Computed values

r2SCAN gives IrRh₃ (P4/mmm) a lattice constant a of 2.695 Å, a lattice constant c of 7.620 Å, a density of 15.03 g/cm³ and a mean distance to the nearest neighbour of 2.690 Å.
r2SCAN gives chalcopyrite AgAlS₂ (I4̄2d) (under 1.5 GPa pressure) a lattice constant a of 5.697 Å, a lattice constant c of 10.25 Å, a density of 3.971 g/cm³, a mean distance to the nearest neighbour of 2.322 Å, a shortest distance from Al to its first shell of neighbours of 2.247 Å and a longest distance from Al to its first shell of neighbours of 2.247 Å. Experiment gives AgAlS2 (chalcopyrite, I-42d) at ambient pressure a = 5.707, c = 10.28 Å (298 K) and a density of 3.94 g/cm³.
r2SCAN gives L12 TiCo₃ (remark: doubtful) a lattice constant a of 3.587 Å, a density of 8.086 g/cm³ and a mean distance to the nearest neighbour of 2.536 Å. Experiment gives it a = 3.614 Å (diffraction).
r2SCAN+rVV10 gives AlSiTe₃ (P3̄1m) a lattice constant a of 6.863 Å, a lattice constant c of 7.149 Å, a density of 4.987 g/cm³ and a mean distance to the nearest neighbour of 2.530 Å.
r2SCAN predicts that GeSiN₂O (Cm) (biaxially strained by +1.5% in the (001) plane) has a lattice constant a of 10.33 Å, a lattice constant b of 3.023 Å, a lattice constant c of 4.747 Å, a density of 3.666 g/cm³, a mean distance to the nearest neighbour of 1.702 Å and a shortest distance from N to its first shell of neighbours of 1.734 Å.
r2SCAN predicts that ordered InAs₀.₆Sb₀.₄ (I4̄m2) has a lattice constant a of 4.456 Å, a lattice constant c of 31.32 Å, a density of 5.567 g/cm³ and a mean distance to the nearest neighbour of 2.711 Å.
r2SCAN predicts that KCd₂InSe₄ (I4̄2m) has a lattice constant a of 6.900 Å, a lattice constant c of 10.36 Å, a density of 4.679 g/cm³, a mean distance to the nearest neighbour of 2.678 Å and a mean distance from Se to its 3 nearest neighbours of 2.660 Å.
r2SCAN predicts that M-type LuTaO₄ has a lattice constant a of 6.936 Å, a lattice constant b of 10.85 Å, a lattice constant c of 5.038 Å, a density of 9.752 g/cm³, a mean distance to the nearest neighbour of 1.959 Å and a β of the conventional cell of 131.0 °. Measurements on LuTaO4 (phase not stated) find a density of 9.75 g/cm³.